Sr₂Cu₃O₅ (space group Cmmm, no. 65), -1% equibiaxial strain in (010) | GGA-PBEsol | mean atomic volume: 13 A^3/atom
TaMoN₂ (space group P6̄m2, no. 187) | GGA-PBEsol | mean atomic volume: 10 A^3/atom
Mo₂Ru₃ (space group P3m1, no. 156), under an applied pressure of 8 GPa | GGA-PBEsol | mean atomic volume: 14 A^3/atom
Cu₂GaAsSe₄ (space group I4̄, no. 82) | r²SCAN | mean atomic volume: 23 A^3/atom
NbWMn₄ (space group P3̄m1, no. 164), +1% equibiaxial strain in (0001) | GGA-PBEsol | mean atomic volume: 12 A^3/atom
Ag₃Sn (space group Imm2, no. 44) | optB88-vdW | mean atomic volume: 20 A^3/atom; vs measured: Ag3Sn (Pmmn): volume 18.49 Å³/atom (diffraction)
Sn₂Pb₃S₂Se₃ (space group R3m, no. 160) | PET-OMat-S (machine-learned potential) | mean atomic volume: 28 A^3/atom
CaAu₄P₂ (space group Cmmm, no. 65) | r²SCAN | mean atomic volume: 18 A^3/atom